Calculated properties

## tetragonal Dy₂O₂Te (space group I4/mmm, No. 139)
PBE results
volume: 19.4 Å³/atom
observed: volume = 19.09 Å³/atom (diffraction)

## tetragonal LiBiO₂ (space group P4mm, No. 99)
r²SCAN+rVV10 results
volume: 14.0 Å³/atom
observed: LiBiO2 (Ibam): volume = 14.51 Å³/atom (diffraction)

## trigonal Rb₈LaFe (space group P3̄m1, No. 164)
r²SCAN results
volume: 72.8 Å³/atom

## hexagonal Ta₅Ge₃N (space group P6₃/mcm, No. 193)
r²SCAN results
volume: 14.9 Å³/atom

## KCuSc2Se4 (space group Cmcm)
r²SCAN+rVV10 results
volume: 22.7 Å³/atom

## cubic K₂LiLuF₆ (space group Fm3̄m, No. 225)
r²SCAN+rVV10 results
volume: 14.0 Å³/atom

## orthorhombic K₂SnAs₂ (space group Ibam, No. 72)
r²SCAN results
volume: 33.9 Å³/atom

## Bi2CuO2Br3 (space group P-4)
vdW-DF3-opt2 results
volume: 21.8 Å³/atom